AlIn3O6 [R3] (ε_biax = -1.6% in the (0001) plane) was studied in HSE03, where its theoretical minimum direct band gap equals 3.116 eV.

Ba2LaNbO6 [Fm-3m] was studied in PET-OMat-S (machine-learned potential) (remark: without LO-TO splitting), where its top zone-centre optical mode equals 768 cm⁻¹.

KCu2Se2 [I4/mmm] was studied in PBEsol, where its theoretical electronic band gap equals 0.0 eV.

Within PBE+D3(BJ), Mo4SSe5Te2 [Pm] (uniaxial strain ε = -2.25% along [010]) is found to have a CBM effective mass of 0.54 m_e.

Within Tersoff (force field), Ge3Si5 [Pmm2] (remark: without LO-TO splitting) is found to have a top zone-centre optical mode of 510 cm⁻¹.

Within PBE, YIn2N3 [Immm] (remark: doubtful: the gap is so narrow that the bands may be inverted) is found to have a hole conductivity effective mass (directional harmonic mean) of 0.461 m_e.

Within PBE, ScInGa2O6 [R3] (uniaxial [1-100] strain of -3.6%, laterally clamped) is found to have a theoretical minimum direct band gap of 3.138 eV.

Within PBEsol, Lu2SbBi [R-3m] is found to have a density of states within about 0.2 eV of the Fermi energy of 0.156 states/eV per atom and a Fermi-surface average of v_F of 7.536 10⁵ m/s.

Within HSEsol, cubic LaInO3 is found to have a theoretical electronic band gap of 3.2 eV.

Within vdW-DF-C09, Ni3PSn2Cl [R3m] is found to have a density of states within about 0.2 eV of the Fermi energy of 0.506 states/eV per atom.

Within RPBE+U, gaspéite (NiCO3) (remark: not the ground state) is found to have a largest local magnetic moment (spin contribution) of 1.851 μ_B. Experimentally, it has an ordered moment of 1.9 μB (for Ni, at 4.5 K, by neutron diffraction, on a powder).

A 2D form of Cd2BiI was studied in PBE, where its heat of formation equals -0.2 eV atom⁻¹.